First-principles data

InGa2N3 (#193)
functional: rev-vdW-DF2
remark: doubtful
direction-averaged hole mass mh (harmonic mean): 4.164 m_0

MgCr2O4 (#227)
functional: MACE-MPA-0 (machine-learned potential)
remark: not the ground state
cell volume per atom: 10.9 Å^3/atom
experiment: volume = 10.33 Å³/atom (diffraction)

trigonal Te (P3121)
functional: PBE+D3
remark: without LO-TO splitting
top zone-centre optical mode: 137 cm^-1
experiment: highest zone-centre phonon = 141 cm⁻¹ (Raman at room temperature)

Al2CS (#160), -3.6% equibiaxial strain in (0001)
functional: PBEsol
CBM effective mass: 0.30 m_0

Al2AsSb (#160), +2% biaxial strain parallel to (11-20), zero out-of-plane strain
functional: PBE
E_strain: 8.603 meV/atom
average of the two in-plane principal stresses (tension taken as positive): 2.520 GPa

La3InO (Pm-3m), on the lattice of Pr3InO
functional: r2SCAN+rVV10
Poisson's ratio from the Hill-averaged bulk and shear moduli: 0.271
vL (polycrystal): 4.488 km s⁻¹
polycrystalline transverse sound velocity: 2.515 km s⁻¹
Debye temperature derived from elastic moduli: 285.3 K

MoSiC2 (#156)
functional: PBEsol
lowest zone-center optical phonon frequency (negative if imaginary): 152.9 cm^-1

AgIn (#12)
functional: r²SCAN
unit-cell parameter a: 5.112 Å
b: 3.561 Å
lattice constant c: 4.920 Å
density: 8.808 g/cm^3
average nearest-neighbour interatomic distance: 2.864 Å
conventional unit cell angle β: 110.4 degrees